| crystal | symmetry | system | theory | result | expt. |
|---|---|---|---|---|---|
| monoclinic ThZrO4 | C2/c | - | HSE06 | calculated least direct gap 6.16 eV | - |
| SrAlSbO | P63mc | - | r2SCAN+rVV10 | calculated band gap 1.82 eV | - |
| monoclinic CsGa3Te4 | P2/m | - | HSE06 | calculated least direct gap 1.37 eV | - |
| chalcopyrite MgSiP2 | I-42d | - | HSE06 | calculated band gap 2.00 eV | band gap 2.34 eV (chalcopyrite, UV-vis-NIR transmittance) |
| triclinic Sr4Ca4Co5Fe3O24 | P1 | - | r2SCAN | net magnetic moment 0.62 μB per atom | - |
| monoclinic TbGeSe3 | P21/c | - | r2SCAN+D4 | volume 24.9 Å³ per atom | - |
| rhombohedral Mg2HfTi2CN4 | R-3m | Cu at infinite dilution | r2SCAN | heat of solution of Cu 2.50 eV; heat of solution of Cu at saturation 2.61 eV; change of volume by one atom of Cu 9.4 Å³; excess of the heat at saturation over that from the element 0.11 eV | - |
| monoclinic Sr2GaMoO5N(22-1) surface | Cc | - | r2SCAN | surface energy 0.60 J/m² | - |
| HfRe | Pm-3m | (210) surface | PBEsol | work function 4.04 eV | - |
| Co3SbTe3Se2 | P21 | - | r2SCAN | bulk modulus 89 GPa | - |
| rhombohedral Mg3N6Te2(11-26) surface | R-3 | - | r2SCAN+rVV10 | ionization potential 4.10 eV | - |
| rhombohedral ZnGeF6 | R-3 | - | r2SCAN | shear modulus 35 GPa; Young's modulus 79 GPa | - |
| orthorhombic LaTaON2 | Pna21 | - | r2SCAN | density 9.08 g/cm³; energy above competing phases 10 meV/atom; cohesive energy 7.10 eV/atom | - |
| Li3CuGaAl3Ge8N16 | P1 | - | HSE06 | calculated band gap with spin-orbit coupling 2.85 eV | - |
| orthorhombic Mg2ZnO3(001) surface | Immm | - | r2SCAN | surface energy 1.01 J/m² | - |
| Lu3Sb5O12 | I-43m | - | r2SCAN | volume 15.2 Å³ per atom | - |
| monoclinic Cs2RuIr7Te16(10-1) surface | Pm | slab: large | RPBE | adsorption energy of OH by RPBE 0.44 eV; adsorption energy of OOH by RPBE 3.37 eV; adsorption energy of OH less that of OOH by RPBE -2.93 eV | - |
| SrMg15O16 | Im-3m | - | r2SCAN | bulk modulus 157 GPa | - |
| Ni7Ga16SeS32 | C2/m | - | HSE06 | calculated band gap 1.17 eV | - |
| cubic Rb2Se | - | - | PBE0 | band gap by PBE0 3.35 eV | - |
| orthorhombic KSnBr3 | Pnma | H at an interstitial site (H_i) | r2SCAN, against HSE06's band edges | defect's donor level, below the conduction-band bottom 1.62 eV; defect's acceptor level, above the valence-band top 0.20 eV; defect's deepest level, from the nearer band edge 0.20 eV; formation energy of interstitial H⁺ at the valence-band top 1.41 eV | - |
| CsCoGaRuO6 | C2221 | - | HSE06 | calculated band gap 2.52 eV | - |
| monoclinic U3Zr2C5 | C2/m | neutral missing C atom (v_C) | r2SCAN | change of the net moment by a vacancy 0.05 μB | - |
| trigonal Cs2Ca4SiAs2(0001) surface | P-3m1 | - | r2SCAN | ionization potential 0.93 eV | - |
| tetragonal BaThW4Si4C2 | P4/mmm | - | PBEsol | bulk modulus 171 GPa | - |
| orthorhombic TaO2F | Imma | - | GW (G₀W₀@r2SCAN) | calculated band gap 5.04 eV | TaO2F (Pm-3m): optical gap 4.1 eV (powder, diffuse reflectance) |
| triclinic BiSbF7 | P1 | - | HSE06 | calculated band gap 4.74 eV | - |
| monoclinic SnPO4 | C2/m | - | HSE06 | calculated band gap 4.65 eV | - |
| monoclinic Cs7LiPt4Br8Cl16 | P2 | - | HSEsol | net magnetic moment 0.00 μB per atom | - |
| orthorhombic Nb4O5 | Cmmm | - | r2SCAN | volume 12.3 Å³ per atom | Nb4O5 (P42/nmc): volume 11.83 Å³/atom (diffraction) |
| tetragonal AgPb3F8 | P4/mbm | - | HSE06+D3 | largest atomic moment 0.61 μB; magnetisation 0.00 T; lead of parallel spins over the best other order -1 meV per magnetic atom | - |
| KPa2ZrP4 | R-3m | - | r2SCAN | bulk modulus 75 GPa | - |